Computed values

crystal; space group; system; functional; remark; theoretical electronic band gap [eV]; lab value
PbSnPo2; R-3m; -; HISS; -; 0.29; -
YAgCu(110) surface; I4mm; film thickness 10.0 Å; hybrid DFT (HSE06); -; 0.00; -
LaGa4Al; Cmcm; (110) surface, 8.6 Å film; DFT-PBEsol; -; 0.00; -
Fe10Si; C2/m; -; hybrid DFT (HSE06); -; 0.00; -
Ga2Al3O8; C2/m; -; HSEsol; -; 0.00; -
TiCo; -; (001) film, t ≈ 8 Å, outermost Co atoms replaced with Al; DFT-PBEsol; -; 0.00; -
Ta2MoN3; Pmc2_1; -; hybrid DFT (HSE06); -; 0.00; -
SnAs(10-10) surface; P6_3/mmc; film thickness 3.4 Å; HISS; -; 0.00; -
BaCaZn; P4/nmm; (100) surface, 9.6 Å film; HSEsol; -; 0.00; -
Cd2Hg2ZnS5(010) surface; Cm; film thickness 8.1 Å; hybrid DFT (HSE06); -; 2.23; -
α-Co(0001) surface; P6_3/mmc; film thickness 17.9 Å; DFT (LDA); -; 0.00; bulk Co (P63/mmc): band gap 0 eV (a metal, no gap)
Ca2LaGa6; P6/mmm; (10-10) surface, 19.1 Å film; hybrid DFT (HSE06); -; 0.00; -
La6GeTe5(010) surface; C2/m; film thickness 13.5 Å; hybrid DFT (HSE06); -; 0.00; -
CsClF6; R-3m; (11-20) surface, 11.4 Å film; hybrid DFT (HSE06); -; 4.18; -
ScSbO4; P21/c; -; HISS; -; 5.19; -
Cd5S3Te2; R3m; (11-20) surface, 8.6 Å film; hybrid DFT (HSE06); -; 2.19; CdS0.6Te0.4 (alloy): optical gap 1.54 eV (film, direct allowed transition, Tauc plot)
KAuBr3; -; (100) film, about 11 Å thick (on the ordered crystal's own axes), with Cl for the outermost Br; HISS; -; 0.95; -
Cs2ReFBr5; I4mm; (100) surface, 7.5 Å film; hybrid DFT (HSE06); not the ground state; 2.86; -
Sc2Pd2Ge3; Cmcm; -; HSEsol; -; 0.00; -
Heusler TaCo2Ga; -; -; hybrid DFT (HSE06); -; 0.00; -
In2AlP3(110) surface; Cmc2_1; film thickness 4.0 Å; HSE12; -; 3.18; -
Si4CSnGe2; Cm; -; DFT-PBEsol; -; 0.00; -
AgBi2O3F; P21/m; (010) surface, 3.5 Å film; HSEsol+SOC; -; 3.55; -
Ag2CuSnSe4(100) surface; I-42m; film thickness 5.7 Å; r²SCAN+D3(BJ); -; 0.00; -
Hf5Se6Te4; Cm; sheet, 2-layer-thick film; HSE12s; -; 0.36; -
Ca3Zn2Si4(010) surface; C2/m; film thickness 4.1 Å; HSE12s; -; 0.00; -
RbBi2Br7(100) surface; P-1; film thickness 14.7 Å; hybrid DFT (HSE06); -; 3.23; -
YCo2Si2(100) surface; I4/mmm; film thickness 9.6 Å; hybrid DFT (HSE06); -; 0.00; -
CuAl5; -; (110) film, thickness ≈ 9 Å, indexed as {111} in the underlying cubic cell, Mg substituted for the outermost Al; hybrid DFT (HSE06); -; 0.00; -
TaNb2Ge2(100) surface; P4/mbm; film thickness 10.2 Å; WC; -; 0.00; -
wurtz-stannite Ag2CdGeS4; -; -; evGW@r²SCAN; -; 1.79; Ag2CdGeS4 (Pna21): band gap 2.32 eV (UV/vis/NIR diffuse reflectance)
ZrIrPtZn; I-4m2; (100) surface, 10.2 Å film; MGGAC; -; 0.00; -